DFT results

Task: estimate the revTPSS result for tetragonal Al<sub>3</sub>BP<sub>4</sub> (space group P-4m2, no. 115).
Answer: volume 18.2 Å³/atom

Q: What does r2SCAN give for A15 Ta3Au (space group Pm-3n) (+0.5% biaxial strain in the (001) plane)?
A: The mass density is 17.25 g/cc, the mean nearest-neighbour (NN) spacing is 2.684 Å, the min. Au–1NN distance is 2.910 Å, the distance from Au to its farthest first-shell neighbor is 2.926 Å and the out-of-plane strain ε<sub>⊥</sub> for the (001) orientation is -0.284 %.

Task: estimate the PBEsol result for tetragonal Cu2InBTe4 (space group I-4) (remark: doubtful).
Answer: static dielectric constant ε<sub>0</sub> 14.9

Task: estimate the LDA result for Ta2TiIr (space group Fm-3m).
Answer: average DOS within approximately ±0.2 eV of the Fermi level 0.615 states/eV per atom and Fermi-surface average of v<sub>F</sub> 4.253 10⁵ m/s

Task: estimate the PBEsol result for Hg2Pb2Te3Se (space group Fmm2) (remark: doubtful: the cell and its end members may not have kept one structure).
Answer: E<sub>mix</sub> (ref. HgPbSe<sub>2</sub> and HgPbTe<sub>2</sub>, both P-4m2) 0.172 meV/atom

Q: What does HSE06+D3(BJ) give for orthorhombic AgHSe (space group Aem2, no. 39) (under biaxial strain of +1% in the (100) plane) (remark: doubtful: it relaxed to a cell whose proportions differ from the given one's by over 8%)?
A: The frequency of the lowest Γ-point optical mode (negative values denote imaginary frequencies) is 42.76 1/cm.

Q: What does WC give for Pd2NiGa (space group P4/mmm)?
A: The net magnetic moment μ is 0.15 μB/atom.

Task: estimate the HSEsol result for tetragonal Nb<sub>5</sub>Fe (space group P4/mmm, no. 123) (remark: doubtful).
Answer: net magnetic moment μ 0.05 μB/atom

Task: estimate the r2SCAN result for tetragonal La<sub>6</sub>Sn<sub>3</sub>O<sub>2</sub> (space group I4/mmm, no. 139).
Answer: formation energy -1.71 eV/atom

Task: estimate the r2SCAN result for rhombohedral In<sub>2</sub>Al<sub>2</sub>PSb<sub>3</sub> (space group R3m, no. 160) (under biaxial strain of -2% in the (0001) plane).
Answer: unit-cell edge length a 4.288 Å, c lattice constant 43.62 Å, mass density 4.876 g/cc, mean nearest-neighbour (NN) spacing 2.603 Å, min. Al–1NN distance 2.379 Å and distance from Al to its farthest first-shell neighbor 2.654 Å

Q: What does MS2 give for cubic NbRhGe (space group F-43m, no. 216) (remark: doubtful: it includes the strain energy of another functional's geometry)?
A: The formation energy is -0.61 eV/atom.

Task: estimate the PBEsol result for monoclinic NiPtAg<sub>2</sub>O<sub>4</sub> (space group P2/m, no. 10) (+3% uniaxial strain parallel to [010]).
Answer: volume 12.8 Å³/atom

Experiment gives CsAlMo2O8 (P-3m1) a volume of 17.87 Å³/atom (diffraction).
Q: What does mBEEF give for trigonal CsAlMo<sub>2</sub>O<sub>8</sub> (space group P-3m1, no. 164)?
A: The volume is 18.6 Å³/atom.

Q: What does SevenNet-l3i5 (machine-learned potential) give for orthorhombic Ta<sub>6</sub>Cr<sub>2</sub>FeCo<sub>3</sub> (space group Immm, no. 71)?
A: The VRH shear modulus G is 29.06 GPa, the Young's modulus (Voigt–Reuss–Hill average) is 83.37 GPa, the Poisson's ratio (Voigt–Reuss–Hill average) is 0.434, the longitudinal sound speed in the polycrystalline material is 4.298 km s⁻¹, the polycrystalline shear wave velocity is 1.464 km s⁻¹ and the Debye temperature Θ<sub>D</sub> from the average sound velocity is 203.2 K.

Task: estimate the r2SCAN+D3(BJ) result for rhombohedral YScO<sub>3</sub> (space group R3c, no. 161).
Answer: formation energy -3.89 eV/atom

Task: estimate the PET-OMat-S+D3(BJ) (machine-learned potential) result for trigonal CsRbCd<sub>2</sub>As<sub>2</sub> (space group P-3m1, no. 164).
Answer: VRH shear modulus G 17.11 GPa, Young's modulus (Voigt–Reuss–Hill average) 42.08 GPa, elastic modulus C<sub>11</sub> 68.69 GPa, elastic modulus C<sub>12</sub> 24.27 GPa, elastic modulus C<sub>13</sub> 8.75 GPa and elastic modulus C<sub>33</sub> 33.22 GPa